First-principles data

- AgCNS (C2/c, no. 15), pressurized to 4 GPa: r2SCAN (remark: without LO-TO splitting) highest-frequency Γ mode without LO–TO splitting 2200 cm^-1 [measured: AgCNS (C2/c) at ambient pressure: highest zone-centre phonon = 2150 cm⁻¹ (powder, Raman)]
- MgNi2P2 (I4/mmm, no. 139): PBEsol basal-plane ρλ 12.58 10⁻¹⁶ Ω m², ρλ figure of merit for c-axis transport 8.746 10⁻¹⁶ Ω m², Poisson's ratio ν_H in the Hill approximation 0.363, aggregate compressional wave velocity V_P 6.299 km/s, shear sound speed (polycrystalline) 2.917 km/s, Debye temperature from elastic wave velocities 415.7 K